First-principles data

Within PBEsol, ordered AgAl0.5Ga0.5O2 (space group No. 10) is found to have a V/N of 11.4 Å^3/atom.

ordered Zn0.5Cd0.5Te (space group No. 115) was studied in PET-OMAD-S (machine-learned potential), where its V/N equals 31.0 Å^3/atom.

Within MACE-MPA-0 (machine-learned potential), Ag1 Ce1 Cu1 Ge2 (space group No. 119) is found to have a V/N of 19.2 Å^3/atom.

Zn1 Zr3 (space group No. 194) was studied in MACE-MPA-0 (machine-learned potential), where its V/N equals 20.6 Å^3/atom.

As measured, SrTiO3 (I4/mcm) has a volume of 11.84 Å³/atom (diffraction). Within PBEsol, tetragonal SrTiO3 is found to have a V/N of 11.8 Å^3/atom.

Ca1 La3 (space group No. 221) was studied in PBE, where its V/N equals 37.9 Å^3/atom.

In experiments on Cl2 Fe1 H4 O2 (C2/m), the volume is 12.06 Å³/atom (diffraction). Within r2SCAN, Cl2 Fe1 H4 O2 (space group No. 12) (remark: doubtful: it relaxed to a cell whose proportions differ from the given one's by over 8%) is found to have a V/N of 12.0 Å^3/atom.

ordered PbS0.5Se0.5 (space group No. 123) was studied in PBE, where its V/N equals 28.6 Å^3/atom.

In2AlGaSb4 (space group Pm) was studied in PBEsol, where its V/N equals 31.7 Å^3/atom.

Experimentally, NiFe (P4/mmm) has a volume of 11.49 Å³/atom (diffraction). Within EAM (force field), L10 NiFe (space group No. 123) is found to have a V/N of 11.3 Å^3/atom.

Ba1 Br1 P1 Yb1 (space group No. 160) was studied in SevenNet-l3i5+D3(BJ) (machine-learned potential), where its V/N equals 30.1 Å^3/atom.

Within PET-OMat-S (machine-learned potential), ordered Sc0.6Al0.2In0.2N (space group No. 44) is found to have a V/N of 11.3 Å^3/atom.

Measurements on SiO2 (P42/mnm) find a volume of 7.77 Å³/atom (diffraction). Within LDA, stishovite (SiO2) is found to have a V/N of 7.7 Å^3/atom.

Within PBE, Y2CuAu (space group Fm-3m) is found to have a V/N of 22.4 Å^3/atom.

ordered Zr0.75Ti0.25Re2 (space group No. 156) was studied in PBEsol, where its V/N equals 16.8 Å^3/atom.

In experiments on Nb1 O4 Y1 (C2/c), the volume is 12.22 Å³/atom (diffraction). Nb1 O4 Y1 (space group No. 119) was studied in PBEsol, where its V/N equals 14.5 Å^3/atom.

In experiments on CuGaSe2 (I-42d), the volume is 21.76 Å³/atom (293 K, diffraction). chalcopyrite CuGaSe2 was studied in SevenNet-l3i5 (machine-learned potential), where its V/N equals 22.6 Å^3/atom.

In the lab, O4 Si1 Zr1 (I41/amd) shows a volume of 10.94 Å³/atom (diffraction). O4 Si1 Zr1 (space group No. 119) was studied in PET-OMat-S (machine-learned potential), where its V/N equals 11.7 Å^3/atom.

Within PBE+D3(BJ), Ga1 Ta1 Te4 (space group No. 10) is found to have a V/N of 27.2 Å^3/atom.

Measurements on Y2O3 (Ia-3) find a volume of 14.87 Å³/atom (diffraction). Within r2SCAN, A-type Y2O3 is found to have a V/N of 13.5 Å^3/atom.

Within PBEsol, Cu1 Rh3 (space group No. 221) is found to have a V/N of 13.1 Å^3/atom.

Ag2 Au1 Li1 (space group No. 69) was studied in MACE-MPA-0 (machine-learned potential), where its V/N equals 17.2 Å^3/atom.

When Co (Fm-3m) is measured, the volume is 11.13 Å³/atom (291 K, diffraction). Co (space group No. 225) was studied in PBEsol, where its V/N equals 10.4 Å^3/atom.

ordered Al0.25In0.5Ga0.25N (space group No. 8) was studied in LDA, where its V/N equals 12.9 Å^3/atom.